Computed values

Formula  Symmetry  Case  Method  Remark  Result  measured
Th₂N₂BrCl  P2₁/m  -  PBE0  -  computed band gap 4.4 eV  -
indium gallium antimonide (In₃GaSb₄)  Cm  -  DFT (PBE)  -  computed band gap 0.0 eV  -
indium gallium phosphide (InGaP₂)  P3m1  -  DFT (PBE)  -  computed smallest direct gap 0.648 eV  InGaP2 (alloy, F-43m): band gap 1.9 eV (295 K)
CdTe  P63/mmc  -  DFT (PBE)  -  density of states within about 0.2 eV of the Fermi level 0.215 states/eV per atom; mean Fermi velocity 4.525 10⁵ m/s  -
magnesium silicide (MgSi₂)  P3̄m1  -  DFT (PBEsol)  -  lowest optical phonon at the zone centre (negative if imaginary) 130.4 cm⁻¹  -
lead tin oxide (Pb₃Sn₂O₇)  I4/mmm  at 15 GPa  DFT (PBEsol)  -  lattice constant a 3.957 Å; lattice constant c 20.26 Å; density 10.16 g/cm³; mean distance to the nearest neighbour 2.108 Å; shortest distance from O to its first shell of neighbours 1.979 Å; longest distance from O to its first shell of neighbours 2.031 Å  -
barium cobalt aluminum fluoride (BaCoAlF₇)  C2/c  -  PBE+U  -  formation energy -3.5 eV/atom  -
LiZn intermetallic  R3̄m  at 3 GPa  AM05  -  computed band gap 0.0 eV  -
HgAsSe₂  R3̄m  -  PET-OMat-S (machine-learned potential)  -  bulk modulus 52 GPa  -
PbCdSTe  Pmm2  -  DFT (PBEsol)  -  lowest optical phonon at the zone centre (negative if imaginary) -89.57 cm⁻¹  -
tungsten molybdenum nitride (WMoN₂)  P3̄m1  +3% biaxial strain in the (0001) plane  DFT (PBE)  -  density of states within about 0.2 eV of the Fermi level 0.460 states/eV per atom; mean Fermi velocity 6.811 10⁵ m/s; mean in-plane stress, positive in tension 17.74 GPa  -
InB₅N₄P₂  Amm2  at 4.5 GPa  GFN1-xTB (tight binding)  doubtful: it relaxed to a cell whose proportions differ from the given one's by over 8%  density of states within about 0.4 eV of the Fermi level 0.137 states/eV per atom  -
ZrNb₃ intermetallic  Cmmm  -1.2% biaxial strain in the (001) plane  DFT (PBEsol)  -  longest distance from Zr to its first shell of neighbours 3.454 Å; strain normal to the (001) plane 1.873 %  -
potassium dichloroargentate(I)  P3̄m1  -  HSE06@PBE  -  computed smallest direct gap 4.244 eV  -
lead titanium ruthenium oxide (Pb₂TiRuO₆)  P4/mmm  -  DFT (PBE)  doubtful  spin polarisation near the Fermi level 14.59 %; largest spin moment on one atom 0.281 μB  -
barium strontium titanium oxide (Ba₂SrTi₃O₉)  Cmmm  at 8 GPa  PBE+U  doubtful  hole mass (harmonic mean over directions) 1.077 m_e  -
ferroelectric lithium metaniobate  -  started as R3c  DFT (PBE)  doubtful: it includes the strain energy of another functional's geometry  formation energy -2.5 eV/atom  formation enthalpy -1338 kJ/mol
Ga₃PSb₂  I4̄m2  -  r2SCAN+D3(BJ)-ATM  -  bulk modulus 64 GPa  -
SnCdS2  -  sheet  DFT (r2SCAN)  -  hole mass (harmonic mean over directions) 0.613 m_e  -
lead platinum molybdenum fluoride (Pb₂PtMoF₁₂)  C2/m  -  DFT (PBE)  -  computed band gap 0.2 eV  -
SnHgSeTe  Pmm2  -2% uniaxial strain along [001]  DFT (r2SCAN)  -  lattice constant a 4.456 Å; lattice constant b 5.787 Å; lattice constant c 4.469 Å; density 7.577 g/cm³; mean distance to the nearest neighbour 2.847 Å; shortest distance from Sn to its first shell of neighbours 2.894 Å  -
4H-SiC  P63mc  started as P63mc (form 1)  GW (G0W0 from PBE)  -  computed smallest direct gap 4.323 eV  SiC (cubic, F-43m): smallest direct gap 6.0 eV (300 K)
HfSi₅C₆  P3m1  -  PET-OMat-S (machine-learned potential)  -  formation energy -0.1 eV/atom  -
Sn₃SiSe₈  Pmmm  -  DFT (PBEsol)  doubtful: it includes the strain energy of another functional's geometry  formation energy -0.1 eV/atom  -
Ag₃Cu₃AlSn intermetallic  Pm  +2.4% biaxial strain in the (001) plane  DFT (r2SCAN)  -  longest distance from Ag to its first shell of neighbours 2.989 Å  -
gallium aluminum arsenide (GaAlAs₂)  Ima2  -  DFT (PBEsol)  -  energy relative to the R3m order 0.403 meV/atom  -
sodium gold copper oxide (Na₂AuCuO₄)  Amm2  -  LDA+U  without LO-TO splitting  highest zone-center phonon 645 cm-1  -
BST 50/50  Cm  +1.6% biaxial strain in the (010) plane  DFT (PBEsol)  -  volume 13 Å³/atom  -
tantalum vanadium oxide (TaVO₅)  Cmcm  at 6 GPa  PBE0  -  computed band gap 3.3 eV  -
molybdenum cobalt nickel silicide (Mo₂CoNiSi₂)  R3̄m  +1.5% uniaxial strain along [11-20]  DFT (PBEsol)  -  lattice constant c 18.65 Å; density 7.079 g/cm³; mean distance to the nearest neighbour 2.369 Å; shortest distance from Ni to its first shell of neighbours 2.360 Å; longest distance from Ni to its first shell of neighbours 2.422 Å; mean transverse strain -0.568 %  -
stannite CZGeS  I4̄2m  -  DFT (PBEsol)  -  volume 18 Å³/atom  -
Fe2CoNi  Pmm2  -  DFT (PBE)  -  computed band gap 0.0 eV  -